Simulation summary

We ran r2SCAN meta-GGA on ZnS in P3m1 (P = 4 GPa) and found that its atomic volume is 18.7 Å3/atom. As measured, ZnS (4-layer polytype, P63mc) at ambient pressure has a volume of 19.81 Å³/atom (diffraction).